Simulation summary

La₂O₂Te in I4/mmm / B3LYP / a-axis length: 4.170 angstrom / lattice parameter c: 13.397 angstrom [lab value: a = 4.119, c = 13.085 Å (powder X-ray diffraction)]